{"formula": "alpha-NaVO3 (001)", "case": "t_film = 11.1 Å", "xc": "r²SCAN", "calculated lowest direct bandgap [eV]": 3.357, "experiment": "bulk NaVO3 (C2/c): band gap = 3.1 eV (powder, 295 K, diffuse reflectance)"}
{"formula": "LaTlSeTe (11-20)", "sg": "R3m", "case": "t_film = 4.5 Å", "xc": "HSE06", "calculated lowest direct bandgap [eV]": 2.793}